rhombohedral Ti₆GaO in R3̄, No. 148 | rev-vdW-DF2 (remark: doubtful: it includes the strain energy of another functional's geometry) | formation energy per atom: -0.88 eV/atom
herzenbergite (SnS) | r²SCAN-L | cell volume per atom: 25.6 Å³ per atom [expt.: volume = 24.31 Å³/atom (diffraction)]
tetragonal KGaTe₂ in I4/mcm, No. 140 | HSE | computed lowest direct bandgap: 1.728 eV
tetragonal LaPdMnGe₂ in I4̄m2, No. 119 | HSE | elastic stiffness coefficient c13: 67.93 GPa | elastic stiffness coefficient c33: 150.4 GPa | elastic stiffness coefficient c44: 66.59 GPa | max. atomic spin moment ms: 4.299 Bohr magnetons | Poisson's ratio from the Hill-averaged bulk and shear moduli: 0.255 | polycrystalline longitudinal sound velocity: 4.795 km/s
L12 TaRh₃, -1.2% uniaxial strain along [110] | GGA-PBEsol (remark: without LO-TO splitting) | ω_max(Γ): 241 cm-1
tetragonal Mg₂ZrIn in P4/mmm, No. 123 | HSE | computed bandgap energy: 0.00 eV
orthorhombic MnFe₂ in Cmcm, No. 63, +1.2% biaxial strain in the (100) plane | PET-OMat-S (machine-learned potential) (remark: without LO-TO splitting) | ω_max(Γ): 267 cm-1
trigonal Pb₃GeSn₂ in P3m1, No. 156 | HSE03 | cell volume per atom: 36.5 Å³ per atom